NaFeS2 (I222): calculated and measured properties

Volume. Calculations give 26.23 Å³/atom with r²SCAN. Measurements give 22.84 Å³/atom (diffraction).